Calculated properties

In the lab, BaF4Mg (Cmc21) shows an optical gap of 9.5 eV (absorption onset from transmission and excitation spectra). We ran hybrid DFT (HSE06) on BaF4Mg (space group Cmc21) and found that its calculated minimum direct band gap is 9.44 eV.
As measured, MnS2 (hauserite, Pa-3) has a formation enthalpy of -223.8 kJ/mol (298.15 K). We ran DFT (PBE) on MnS2 (space group Pa-3) and found that its ΔE_f is -0.4 eV/atom.
When TlLaSe4 (space group P4/nbm) is calculated with r2SCAN+rVV10, the density is 6.44 g/cm³ and the cohesive energy is 4.02 eV/atom.
We ran DFT (r2SCAN) on Ba4Bi3LiO12 (space group Im-3m) and found that its volume per atom is 15 Å³ per atom.